{"compound": "Cd3Mg2TeS4", "space_group": "Cm", "method": "r2SCAN+rVV10", "volume per atom [Å³ per atom]": 25.6}
{"compound": "Zn2Ba2Sb2O", "space_group": "P6_3/mmc", "method": "r2SCAN+rVV10", "volume per atom [Å³ per atom]": 26.1}
{"compound": "Al3RuSc4", "space_group": "Im-3m", "method": "r²SCAN", "volume per atom [Å³ per atom]": 18.4}
{"compound": "Sc4In2O9", "space_group": "P-3c1", "method": "HSE", "volume per atom [Å³ per atom]": 12.0}
{"compound": "Al2Zn3S6", "space_group": "R3", "method": "r²SCAN", "volume per atom [Å³ per atom]": 20.7}
{"compound": "ilmenite sodium metaantimonate", "method": "r2SCANh", "volume per atom [Å³ per atom]": 12.8, "experiment": "volume = 12.92 Å³/atom (diffraction)"}
{"compound": "terbium titanate", "space_group": "Fd-3m", "method": "r²SCAN", "volume per atom [Å³ per atom]": 11.8}
{"compound": "TiSi2O6", "space_group": "P4_2/mnm", "method": "r²SCAN", "volume per atom [Å³ per atom]": 8.6}
{"compound": "Nb5B6", "space_group": "Cmmm", "method": "r²SCAN", "volume per atom [Å³ per atom]": 10.8}
{"compound": "InMg2N", "space_group": "Cmcm", "method": "HSE", "volume per atom [Å³ per atom]": 16.9}
{"compound": "Pd6TiCa", "space_group": "P4/mmm", "method": "r²SCAN", "volume per atom [Å³ per atom]": 15.9}
{"compound": "Hf5Rb4O12", "space_group": "P-3m1", "method": "r²SCAN", "volume per atom [Å³ per atom]": 14.7}
{"compound": "MnTi3", "space_group": "Fm-3m", "method": "r2SCAN+rVV10", "volume per atom [Å³ per atom]": 16.3}
{"compound": "Fe4Ga", "space_group": "I4/m", "method": "r²SCAN", "volume per atom [Å³ per atom]": 12.2}
{"compound": "In2Ga3P3S3", "space_group": "Pmm2", "method": "HSE", "volume per atom [Å³ per atom]": 23.4}
{"compound": "Ni4ScP3", "space_group": "P4/mmm", "method": "r²SCAN", "volume per atom [Å³ per atom]": 12.4}
{"compound": "Ta2TiC3", "space_group": "P-3m1", "method": "r²SCAN", "volume per atom [Å³ per atom]": 10.8}
{"compound": "BaCuVO7P", "space_group": "Pnma", "method": "r2SCAN+U", "volume per atom [Å³ per atom]": 13.4}
{"compound": "ReScSi", "space_group": "Pnma", "method": "r²SCAN", "volume per atom [Å³ per atom]": 15.9}
{"compound": "rhodium(IV) oxide", "space_group": "Pa-3", "method": "r²SCAN", "volume per atom [Å³ per atom]": 9.5}
{"compound": "SrCu3As2", "space_group": "C2/m", "method": "r²SCAN", "volume per atom [Å³ per atom]": 17.9}
{"compound": "Cr2MgSe4", "space_group": "Fd-3m", "method": "r²SCAN", "volume per atom [Å³ per atom]": 22.0}
{"compound": "Zn2Ca4N", "space_group": "I4_1/amd", "method": "r²SCAN", "volume per atom [Å³ per atom]": 23.6}
{"compound": "Au2Ti", "space_group": "I4/mmm", "method": "r²SCAN", "volume per atom [Å³ per atom]": 16.9, "experiment": "volume = 16.74 Å³/atom (diffraction)"}